Simulation summary

monoclinic ordered PdNiSi$_{0.5}$Ge$_{1.5}$ (Pm, no. 6) | SevenNet-0 (machine-learned potential) (remark: without LO-TO splitting) | highest-frequency Γ mode without LO–TO splitting 351 cm-1
perovskite barium zirconium sulfide, biaxially strained by +3% in the (100) plane, cell otherwise fixed | DFT (PBEsol) (remark: without LO-TO splitting) | highest-frequency Γ mode without LO–TO splitting 349 cm-1
3R-molybdenum disulphide (R3m, no. 160) | r2SCAN+rVV10 (remark: without LO-TO splitting) | highest-frequency Γ mode without LO–TO splitting 469 cm-1; vs experimental value: MoS2 (P63/mmc): highest zone-centre phonon 470 cm⁻¹ (300 K, infrared reflectivity)
1T-hafnium diselenide (P$\bar{3}$m1, no. 164), +1.5% [11$\bar{2}$0]/[0001] shear strain | PBE+D3(BJ) (remark: without LO-TO splitting) | highest-frequency Γ mode without LO–TO splitting 219 cm-1
fluorite thoria, +1.8% [001]/[110] shear strain | DFT (PBEsol) (remark: without LO-TO splitting) | highest-frequency Γ mode without LO–TO splitting 452 cm-1; vs experimental value: unstrained ThO2 (Fm-3m): highest zone-centre phonon 465.7 cm⁻¹ (Raman)
hexagonal Co$_2$PBr (P$\bar{6}$m2, no. 187), -1% (0001) biaxial strain | DFT (PBEsol) (remark: without LO-TO splitting) | highest-frequency Γ mode without LO–TO splitting 434 cm-1
cubic MoCo$_2$ (Fd$\bar{3}$m, no. 227) | EAM (force field) (remark: without LO-TO splitting) | highest-frequency Γ mode without LO–TO splitting 419 cm-1
tetragonal niobium phosphide (I4$_1$md, no. 109), -3% (110) biaxial strain | DFT (PBEsol) (remark: without LO-TO splitting) | highest-frequency Γ mode without LO–TO splitting 419 cm-1; vs experimental value: unstrained NbP (I41md): highest zone-centre phonon 391 cm⁻¹ (single crystal, Raman at room temperature)
half-Heusler HfPtGe | DFT (PBE) (remark: without LO-TO splitting) | highest-frequency Γ mode without LO–TO splitting 176 cm-1
hexagonal AuSn (P6$_3$/mmc, no. 194), keeping the PtSn lattice | PW91 (remark: without LO-TO splitting) | highest-frequency Γ mode without LO–TO splitting 198 cm-1
cubic LiOsSn$_2$O$_6$ (Fm$\bar{3}$m, no. 225) | MACE-MPA-0 (machine-learned potential) (remark: without LO-TO splitting) | highest-frequency Γ mode without LO–TO splitting 732 cm-1
cubic titanium dihydride, +2.4% [111] uniaxial strain, lateral dimensions fixed | r2SCAN meta-GGA (remark: without LO-TO splitting) | highest-frequency Γ mode without LO–TO splitting 1320 cm-1